Calculated properties

Calculations on HfPdAgAl [#215] with HSE06 yield a DOS near E$_{F}$ (about ±0.4 eV) of 0.314 states/eV per atom. Calculations on SnH$_{3}$Cl [#36] with LDA yield a calculated E$_{g}$ (direct) of 4.243 eV. Calculations on In$_{6}$N$_{4}$PAs [#156] (biaxial ε$_{∥}$ = +2%, (0001) plane) with r²SCAN yield a strain perpendicular to the (0001) plane of -1.544 %. With rev-vdW-DF2, we obtain for As$_{2}$STe$_{2}$ [#166] (remark: doubtful) a harmonic mean of the directional hole effective masses of 0.361 mₑ. With Stillinger-Weber (force field), we obtain for HgS [P3m1] an atomic volume of 25 A^3/atom. Experiment gives HgS (F-43m) a volume of 25.05 Å³/atom (diffraction). Calculations on Li7NbO6 [R3] with MACE-MPA-0 (machine-learned potential) yield an atomic volume of 10 A^3/atom. Calculations on U$_{3}$Ru$_{2}$NiAl$_{3}$ [#189] with PBEsol yield a DOS near E$_{F}$ (about ±0.2 eV) of 1.812 states/eV per atom, a spin polarization near the Fermi level of 56.92 % and a largest single-site spin moment (m$_{max}$) of 1.324 μB. Calculations on Mn$_{2}$Co$_{2}$Pd$_{2}$GaAl [#115] with r²SCAN+rVV10 yield a calculated band gap E$_{g}$ of 0.0 eV. Calculations on Cu$_{6}$Sn$_{2}$BiSb [#187] with BLYP yield a calculated band gap E$_{g}$ of 0.0 eV. Calculations on La$_{2}$PbSnO$_{6}$ [#146] with r²SCAN yield an atomic volume of 16 A^3/atom. Calculations on CaAg6Ge2 [P4/mmm] with r²SCAN yield a DOS near E$_{F}$ (about ±0.2 eV) of 0.263 states/eV per atom. With r²SCAN, we obtain for Lu$_{3}$Se$_{2}$S [#71] an atomic volume of 21 A^3/atom. With HSE06, we obtain for K2NaGeOF5 [I4mm] a calculated E$_{g}$ (direct) of 5.347 eV and a harmonic mean of the directional hole effective masses of 2.806 mₑ. Calculations on TiWAl6 [C2/m] (-1% uniaxial strain along [100]) with MACE-MPA-0 (machine-learned potential) yield an energy difference ΔE with respect to the unstrained lattice of 1.248 meV per atom and a uniaxial stress σ (positive in tension) of -2.681 GPa. Calculations on Ir$_{2}$C [#58] with LDA yield a DOS near E$_{F}$ (about ±0.2 eV) of 0.497 states/eV per atom. Calculations on Cu$_{3}$AsS$_{4}$ [#26] with r²SCAN yield a theoretical density of 4.481 g cm⁻³, a mean nearest-neighbour distance of 2.257 Å, an a of 7.119 Å, a unit cell dimension b of 6.206 Å and a c lattice constant of 6.605 Å. In experiments on Cu3AsS4 (enargite, Pmn21), the density is 4.4 g/cm³ (X-ray cell). Calculations on Na$_{2}$CdSiS$_{4}$ [#121] with r²SCAN (remark: without LO-TO splitting) yield an ω$_{max}$(Γ) of 525 1/cm. Calculations on RbGeCl$_{3}$ (rubidium germanium chloride) [#31] with LDA (remark: doubtful: it includes the strain energy of another functional's geometry) yield a formation energy of -1.4 eV per atom. With SevenNet-0 (machine-learned potential), we obtain for Pt$_{3}$Ni$_{3}$Mg$_{2}$ [#47] (fixed Pt$_{3}$Ni$_{3}$Zn$_{2}$ cell) a G$_{VRH}$ of 48.06 GPa, an isotropic Young's modulus in the Voigt–Reuss–Hill (VRH) scheme of 132.9 GPa, a Poisson's ratio (Voigt–Reuss–Hill average) of 0.383, a longitudinal sound velocity v$_{l}$ (polycrystalline) of 4.504 km/s, a v$_{t}$ (polycrystal) of 1.962 km/s and an elastic-constant Debye temperature T$_{D}$ of 277.3 K. Calculations on C$_{5}$H$_{4}$N$_{2}$O$_{3}$S$_{2}$ [#2] (pressurized to 1 GPa) with HISS yield a calculated E$_{g}$ (direct) of 3.699 eV. With HSE12, we obtain for MgCdCu$_{3}$Al [#186] an atomic volume of 15 A^3/atom. Calculations on BiCuO$_{2}$ [#166] with RPA@r²SCAN (remark: doubtful: it includes the strain energy of another functional's geometry) yield a formation energy of -0.9 eV per atom. With r²SCAN, we obtain for Co4Ga3Al [R-3m] (at 4.5 GPa) a DOS near E$_{F}$ (about ±0.2 eV) of 0.546 states/eV per atom. Calculations on Lu$_{3}$ScSb$_{4}$ [#221] (under uniaxial strain of -3% in the [111] direction) with r²SCAN yield a uniaxial stress σ (positive in tension) of -1.949 GPa.